- W2MoS4Se2 (P-6m2): HSE06+D3(BJ) energy of formation -0.91 eV/atom
- HfIn2Al (I-4m2, no. 119): r2SCAN+SOC volume 20.4 Å³/atom
- rock-salt cadmium sulfide (Fm-3m, no. 225), +1.5% [001] uniaxial strain: vdW-DF-C09 (remark: without LO-TO splitting) top optical phonon 167 cm-1; vs expt.: CdS (F-43m): highest zone-centre phonon 246 cm⁻¹ (film, 4.1 nm, 100 K, in situ resonant Raman)
- rhombohedral barium titanate: DD-RSH-CAM calculated band gap 5.07 eV; vs expt.: BaTiO3 (tetragonal, P4mm): band gap 3.2 eV (approximate)
- HfSSe (P21/m, no. 11): rVV10 energy of formation -1.49 eV/atom
- TiW5Si4 (P4/mmm, no. 123): HSEsol density of states within about 0.2 eV of the Fermi level 0.560 states/eV per atom
- CeCuAl3 (Fmm2, no. 42): r2SCAN density of states within about 0.4 eV of the Fermi level 0.516 states/eV per atom, spin polarisation near the Fermi level 46.18 %, largest spin moment on one atom 0.899 μB; vs expt.: CeCuAl3 (I4mm): ordered moment 0.28 μB (for Ce, the largest in an amplitude-modulated structure, below 2.7 K, by neutron diffraction, on a single crystal)
- BaIrRhO6 (P312): LDA volume 14.2 Å³/atom
- ordered Mg0.75Zn0.25O (Cmmm, no. 65): r2SCAN lattice constant a 5.959 Å, lattice constant b 8.430 Å, lattice constant c 2.985 Å, density 4.481 g/cm³, mean distance to the nearest neighbour 2.096 Å, shortest distance from O to its first shell of neighbours 2.083 Å
- Zr2Mo3N5 (P-6m2, no. 187): r2SCAN energy of formation -0.85 eV/atom
- Hg2AgInSe4 (I-42m, no. 121): PBEsol (remark: without LO-TO splitting) top optical phonon 198 cm-1
- Mo4S7Te (R3m): optB88-vdW (remark: doubtful: it includes the strain energy of another functional's geometry) energy of formation -0.76 eV/atom
- ZrAgGa (I4mm): MACE-MPA-0 (machine-learned potential) volume 18.4 Å³/atom
- K2GeBr4 (C2/m, no. 12), lattice parameters set to K2SnBr4 values: HSE06 (remark: without LO-TO splitting) top optical phonon 141 cm-1
- rutile titanium dioxide (P42/mnm, no. 136), +3.6% shear deformation between [110] and [001]: PBEsol (remark: without LO-TO splitting) top optical phonon 796 cm-1; vs expt.: unstrained TiO2 (rutile, P42/mnm): highest zone-centre phonon 826 cm⁻¹ (single crystal, B2g mode)
- ScTa3Nb4 (P4/mmm, no. 123): PBEsol volume 18.0 Å³/atom
- BaCuInSi2 (I-4m2): HISS calculated band gap 0.00 eV
- Al3GaC2O2 (Fmm2), +1.6% uniaxial strain along [010]: HSE06 calculated band gap 2.00 eV
- ordered Sr0.5Ca0.5O (I41/amd, no. 141): r2SCAN mean electronic relative permittivity 3.525, long-wavelength refractive index (mean over directions) 1.878, birefringence (extraordinary less ordinary index) 0.001
- TaNb3As4P4 (P1, no. 1): r2SCAN energy of formation -0.67 eV/atom
- TiSi4C5 (P3m1, no. 156): PBEsol lowest optical phonon at the zone centre (negative if imaginary) 90.10 cm⁻¹, mean electronic relative permittivity 9.615, long-wavelength refractive index (mean over directions) 3.101
- SrCaLa2Au (P4/mmm): SG4 density of states within about 0.2 eV of the Fermi level 1.555 states/eV per atom
- MoInOCl4 (C2, no. 5): r2SCAN+rVV10 net moment 0.14 μB/atom
- Mg2GaPN4 (Pmn21, no. 31), under biaxial strain of +1.6% in the (001) plane: PBEsol lowest optical phonon at the zone centre (negative if imaginary) 147.5 cm⁻¹, mean electronic relative permittivity 4.794, long-wavelength refractive index (mean over directions) 2.189